[HSE06] LiAuCl2 in Ibam: calculated band gap = 2.95 eV
[r2SCAN] URhPdGaGe in P4/nmm: calculated band gap = 0.00 eV
[r²SCAN+rVV10] K₆Ti₂S₉ in P1: calculated band gap = 0.91 eV
[HSE06] Cr2WMoO8 in P2: calculated band gap = 1.18 eV
[HSEsol] Cs2TiI2Br4 in I4/mmm: calculated band gap = 2.15 eV [lab value: Cs2TiI2Br4 (alloy, Fm-3m): optical gap = 1.13 eV (indirect optical onset)]
[r2SCAN] β-lithium vanadyl phosphate: calculated band gap = 1.25 eV
[HSE06] IrTeBr in F4̄3m: calculated band gap = 1.65 eV
[HSE06] Cs₂PdI₂Cl₄ in I4/mmm: calculated band gap = 2.09 eV
[HSE06] ErZnF₅ in P2₁/m (remark: 4f levels left out): calculated band gap = 7.15 eV
[r2SCAN] RbCo₂O₆ in Fd3̄m: calculated band gap = 0.00 eV
[HSE06] mercuric fluoride (HgF₂) in P4/nmm: calculated band gap = 2.92 eV
[an optimally tuned hybrid with spin-orbit coupling] cubic barium stannate in Pm3̄m: calculated band gap = 3.23 eV [lab value: band gap = 3.1 eV (perovskite)]
[r²SCANh] silver trifluoride (AgF₃) in P6₁22: calculated band gap = 1.93 eV
[HSE06] LaZrSbO₆ in P312: calculated band gap = 5.08 eV
[r2SCAN] silver tantalate (AgTaO₃) in R3̄c: calculated band gap = 2.30 eV
[r²SCAN+U] Fe₂MoO₆ in C2: calculated band gap = 2.50 eV
[HSE06] lead lutetium tantalate (Pb₂LuTaO₆) in C2/c: calculated band gap = 3.66 eV
[HSE06] Ni2In-type strontium hydride: calculated band gap = 2.17 eV
[HSE06] potassium triborate (KB₃O₅) in C2: calculated band gap = 6.70 eV
[HSE06] GaHfSe₃ in P3m1: calculated band gap = 0.97 eV
[r2SCAN] Ti₃Ni₃SiP₂ in P6̄2m: calculated band gap = 0.00 eV
[HSEsol] PdSe₂Br₆ in C2/m: calculated band gap = 2.04 eV
[r2SCAN] GdN₃Se in Pm3̄m: calculated band gap = 0.00 eV
[GW (G0W0 from r²SCAN)] As2S3 in R3c, start: r²SCAN: calculated band gap = 2.63 eV [lab value: As2S3 (amorphous, glass): band gap = 2.4 eV (approximate value)]
[r2SCAN] Sr₂Mn₂As₂O in Pccm: calculated band gap = 0.78 eV
[r2SCAN] Mg₂AlSbO₆ in R3: calculated band gap = 4.44 eV
[HSE06] LiSr₂AuP₂ in P6̄m2: calculated band gap = 0.34 eV
[r²SCAN+U] AgUF₆ in R3̄: calculated band gap = 2.39 eV
[r2SCAN] MoSI in F-43m: calculated band gap = 1.08 eV
[HSE06] LaZnSbO in P4/nmm: calculated band gap = 0.61 eV
[HSE06] AgMg₃AlS₅ in Cm: calculated band gap = 2.40 eV
[PBE0] potassium hexafluorobromate (KBrF₆) in R3̄m: calculated band gap = 6.01 eV